Calculated properties

Mn2RhPt5 (Pbam); DFT (r2SCAN); asymmetry parameter of the electric field gradient at Mn: 0.64
Al4AuPtSr2 (Amm2, #38); DFT (r2SCAN); Vzz at the Pt nucleus: 16.7 ×10²¹ V/m²; asymmetry parameter of the electric field gradient at Pt: 0.60; Vzz at the Au nucleus: 14.3 ×10²¹ V/m²; asymmetry parameter of the electric field gradient at Au: 0.56; magnitude of the Au quadrupole coupling constant: 189 MHz; frequency of the uppermost Au NQR line: 99.3 MHz
Ag5Cl12Os2 (P-1, #2), 189Os Mössbauer spectrum; r²SCAN+rVV10; signed quadrupole coupling constant (QCC) of Os: 55.75 mm/s; Vzz at the Os nucleus: 78.3 ×10²¹ V/m²; asymmetry parameter of the electric field gradient at Os: 0.10
BaBi2Sr2 (P-3m1, #164); r²SCAN+SOC (remark: The undoped crystal's own electrons and holes change the coefficient by 10 μV/K or more up to 10¹⁸ per cm³ at 900 K, and the second set's often at heavier doping and lower temperature too. Those values hang on the gap, and on giving electrons and holes the same relaxation time. r2SCAN usually makes a gap too narrow. HSE06 gives these bands a gap of 1.01 eV); S_undoped(600 K) with DOS scattering: -47 uV/K
LuNbO4 (C2/m, #12), 300 K; DFT (r2SCAN); median velocity of phonons carrying heat along the worst-conducting direction: 1.9 km/s; median relaxation time of heat-carrying phonons along the lowest-κ direction: 5.9 ps
BaCuLaSe3 (Cmcm, #63); r²SCAN+SOC; intrinsic electrical conductivity divided by the relaxation time at 600 K: 6.6e-06 ×10¹⁸ per Ω m s
CuC4N2H4Cl2 (C2/m, #12), 300 K; r²SCAN+rVV10; median heat-carrier speed in the most thermally conductive direction: 2.3 km/s; median lifetime of heat-carrying phonons along the direction of highest thermal conductivity: 2.5 ps
LiO2Ta (P63/mmc, #194); r²SCAN+SOC; S_undoped(900 K) with DOS scattering: 1017 uV/K
Li2NiAlO4 (P2/m); r²SCAN+U; energy above hull (E_hull): 0.0 meV atom⁻¹
KNa2O(OH) (I4mm), interstitial K, in the growth that favours it most; r²SCAN with HSE06 band edges; ΔHf (EF = E_VBM + Eg/2): 1.05 eV
AmCa4N5 (I4/m, #87); hybrid DFT (HSE06); theoretical band-gap energy: 0.46 eV
Ba3O6PtZn (R-3c, #167), substitutional lanthanum on the barium site (La_Ba), defect formation energy minimized over growth conditions; r²SCAN with HSE06 band edges (remark: further charges may be stable); defect formation energy of the +1 charge state for EF at the valence band edge: -0.94 eV
In2SSe3Zn (P1, #1); r²SCAN+rVV10 and r²SCAN; polaron effective mass mp* (holes): 0.77 m_0
Li2Ba2SbAs (P-6m2), As vacancy; DD-RSH-CAM; (+1/+2) double donor level above the valence band: 0.55 eV; (+1/+2) double donor level below the conduction band: 0.90 eV; (0/+1) donor level above the valence band: 1.42 eV; (0/+1) donor level below the conduction band: 0.02 eV
AlO4V (C2/m, #12), vanadium-on-aluminum antisite, defect formation energy minimized over growth conditions; r²SCAN with HSE06 band edges; defect formation energy of the +2 charge state for EF at the valence band edge: -4.89 eV; defect formation energy of the +1 charge state for EF at the valence band edge: -2.51 eV; defect formation energy of the 0 charge state for EF at the valence band edge: 0.07 eV; defect formation energy of the -1 charge state for EF at the valence band edge: 3.31 eV
Ba6IrO2 (C2/m); r²SCAN+rVV10; maximum ρλ over the transport axes: 425 ×10⁻¹⁶ Ω m²
film of tetragonal ZnSnP2(100) on tetragonal ZnSiAs2(100), coincidence cell 3; r²SCAN+rVV10; interface dipole potential step: -0.91 eV
beta-GaS, holes; r²SCAN+SOC; Seebeck coefficient at 900 K and a carrier concentration of 1e+21 cm⁻³: 84 uV/K
N2TeU2 (I4/mmm, #139); DFT (r2SCAN); uranium site moment: 1.62 μ_B; nitrogen site moment: -0.14 μ_B; tellurium site moment: -0.06 μ_B
NbMn4P2 (P42/mnm); DFT (r2SCAN); asymptotic Curie temperature: -846 K
Eu2(CN2)F2 (P-3m1); r²SCAN+SOC; magnetocrystalline anisotropy coefficient: -0.41 MJ/m³; magneto-crystalline anisotropy energy E_MCA: -0.15 meV per magnetic atom
BaCu2GeS4 (P3121), on the r2SCAN structure; G₀W₀@r²SCAN; theoretical direct band gap: 2.41 eV; vs expt.: band gap 2.47 eV (powder)
Li3Sc3Se8U (R-3m, #166); r²SCAN shifted to the HSE06 gap; α_direct at λ = 589 nm: 14 per μm
Bi2F12Mn (P1, #1); r²SCAN+SOC; orbital magnetic moment of manganese with spins along [−1 1 −0.01]: -0.020 μ_B; orbital magnetic moment of manganese with spins along [0.96 1 0.43]: -0.017 μ_B
AuLa5Sn3 (P63/mcm, #193), 197Au Mössbauer spectrum; DFT (r2SCAN); QS(Au): -0.21 mm/s; Vzz at the Au nucleus: -1.98 ×10²¹ V/m²; asymmetry parameter of the electric field gradient at Au: 0.00
Co80Hf20 amorphous alloy; DFT (r2SCAN) (remark: a learned potential made the glass; the density missed its lab check); Young modulus: 133.542 GPa; mean coordination by solid-angle shells: 12.465; mean bond length by solid-angle shells: 2.632 Å
Ca3NbO6 (R-3, #148); hybrid DFT (HSE06); maximum absolute local magnetic moment on O (atomic-sphere integration): 0.23 μ_B
Ba5Pt2O9 (P321), interstitial Ba, in the growth that favours it most; r²SCAN with HSE06 band edges (remark: further charges may be stable); ΔHf (EF = E_VBM + Eg/2): 5.27 eV
Fe4Pt5W (P4/mmm, #123); DFT (r2SCAN); Vzz at the W nucleus: 4.24 ×10²¹ V/m²
MnO4P (P-1, #2); r²SCAN+SOC; orbital magnetic moment of manganese with spins along [0.07 0.15 1]: -0.007 μ_B
AuMg8Pd2 (Immm, #71), 197Au Mössbauer spectrum; DFT (r2SCAN); QS(Au): 1.40 mm/s; Vzz at the Au nucleus: 12.0 ×10²¹ V/m²; asymmetry parameter of the electric field gradient at Au: 0.80
CrVO4-type InPO4 (Cmcm), interstitial In, in the growth that favours it most; r²SCAN with HSE06 band edges (remark: further charges may be stable); defect formation energy of the +1 charge state for EF at the valence band edge: 0.08 eV